Formula	Symmetry	System	Method	Remark	Result	experiment
WMoN2	#194	[1-100] axis strained uniaxially by +2%	DFT (PBEsol)	-	V/N 10.0 A^3/atom	-
BiTeI	-	sheet, -1% biaxial strain in its plane	BLYP	-	energy relative to the unstrained structure 1.084 meV/atom; mean in-plane 2D stress (positive = tensile) -0.351 N/m	-
Ta4NbC5	#139	pressurized to 8 GPa	DFT (PBE)	-	DOS within ~0.2 eV of E_F 0.315 states/eV per atom	-
Cd4SSeTe2	#160	+4.5% equibiaxial strain in (0001)	DFT (PBE)	doubtful: the gap is so narrow that the bands may be inverted	electron effective mass 0.06 m_0	-
W2MoSi6	#21	pressurized to 10 GPa	DFT (PBEsol)	-	lowest q = 0 optical phonon frequency ν_opt (minus sign if imaginary) 162.0 cm^-1	-
ferroselite (iron diselenide)	-	[010] axis strained uniaxially by -1.2%	DFT (PBE)	doubtful	energy relative to the unstrained structure 2.169 meV/atom; uniaxial normal stress (compression negative) -3.586 GPa	-
ZnInGaTe4	#5	-	r2SCAN meta-GGA	-	V/N 32.4 A^3/atom	-
MnPtS2	#12	-	PET-OMat-S (machine-learned potential)	-	enthalpy of formation -0.37 eV atom⁻¹	-
potassium orthovanadate	#121	pressurized to 4 GPa	DFT (PBEsol)	-	V/N 18.1 A^3/atom	K3VO4 (I-42m) at ambient pressure: volume = 17.82 Å³/atom (diffraction)
galena (PbS)	Fm-3m	-	DFT (PBEsol)	-	longitudinal sound velocity v_l (polycrystalline) 3.676 km/s; v_t (polycrystal) 2.070 km/s; elastic-constant Debye temperature T_D 232.7 K	longitudinal speed of sound = 3.65 km/s (from the elastic moduli and density), transverse speed of sound = 1900 m/s (300 K, ultrasonic pulse-echo), Debye temperature = 227 K (200 K, calorimetric)
LaB2	#139	-	PW91	-	V/N 19.0 A^3/atom	-
AsP	-	sheet, in-plane strain: +1.5%, biaxial	rSCAN	-	valence band maximum below the vacuum level 4.94 eV	-
TiReSe4	#187	-	MACE-MPA-0 (machine-learned potential)	doubtful: it includes the strain energy of another functional's geometry	enthalpy of formation -0.53 eV atom⁻¹	-
Ba3BPO7	#186	[0001] axis strained uniaxially by -0.75%	r2SCAN meta-GGA	-	average Poisson strain 0.169 %	-
Sr2MgReO6	Fm-3m	at 10 GPa	DFT (PBE)	-	a-axis lattice constant 7.801 Å; ρ_calc 6.739 g/cm^3; mean nearest-neighbor separation 2.090 Å; shortest Re nearest-neighbour distance 1.913 Å; longest center-to-vertex distance in the Re coordination polyhedron 1.913 Å; dilatation ΔV/V -6.308 %	-
ZnAl2SiO6	#164	-	HSE06@PBE	-	computed direct gap E_g,dir 2.587 eV	-
SrBaZr2O6	#225	-	MACE-MPA-0 (machine-learned potential)	-	bulk modulus 153 GPa	-
ScGaAl2N4	#6	-	mBJ	-	computed direct gap E_g,dir 4.434 eV	-
MgZnSn2O6	#146	-	r2SCAN meta-GGA	-	electron effective mass 0.27 m_0	-
Li2TaNbO6	#83	-	DFT (PBE)	-	electron effective mass 0.46 m_0	-
BiCuSeO	#129	-	DFT-LDA	doubtful: the gap is so narrow that the bands may be inverted	directionally averaged hole effective mass (harmonic mean) 0.438 m_0	hole mass = 0.6 m_e (powder)
Cd2SeTe	#160	+2% biaxial strain in (0001), no Poisson relaxation	DFT (PBE)	without LO-TO splitting	highest Γ-point phonon frequency 156 cm^-1	-
SnGeSi2O8	Cmm2	-	r2SCAN meta-GGA	-	V/N 9.2 A^3/atom	-
In2AlBZrO6	#160	-	DFT (PBEsol)	doubtful: it relaxed to a cell whose proportions differ from the given one's by over 8%	enthalpy of formation -2.22 eV atom⁻¹	-
VWN2	Amm2	+1.5% uniaxial strain along [001]	PET-MAD-S 1.6 (machine-learned potential)	-	V/N 9.5 A^3/atom	-
HgCl2	I-42d	-	MACE-MPA-0 (machine-learned potential)	-	V/N 36.1 A^3/atom	HgCl2 (Pnma): volume = 27.37 Å³/atom (diffraction)
1T-niobium diselenide	-	-	PBE+D3(BJ)	-	bulk modulus 51 GPa	NbSe2 (P63/mmc): bulk modulus = 41 GPa
boron nitride	#216	pressurized to 4.5 GPa	DFT (PBE)	-	V/N 5.9 A^3/atom	BN (F-43m) at ambient pressure: volume = 5.91 Å³/atom (diffraction)
CoPtAgAl	P4mm	-	SevenNet-l3i5 (machine-learned potential)	-	shear modulus (VRH average) 38.07 GPa; modulus of elasticity (Hill average) 107.3 GPa; elastic stiffness c11 237.2 GPa; elastic stiffness c12 153.2 GPa; elastic stiffness c13 194.6 GPa; elastic stiffness c33 222.4 GPa	-
Cu2InGaO4	#10	[100] axis strained uniaxially by -2%	PET-MAD-S 1.6 (machine-learned potential)	-	lowest q = 0 optical phonon frequency ν_opt (minus sign if imaginary) 45.48 cm^-1	-
LiNbNCl	#187	+2.4% equibiaxial strain in (0001)	r2SCAN+D3(BJ)	-	DOS within ~0.2 eV of E_F 0.513 states/eV per atom; energy relative to the unstrained structure 16.58 meV/atom; mean in-plane stress (negative in compression) 8.211 GPa	-
CuGaBr4	#12	-	MACE-MPA-0+D3(BJ) (machine-learned potential)	-	lowest q = 0 optical phonon frequency ν_opt (minus sign if imaginary) 40.56 cm^-1	-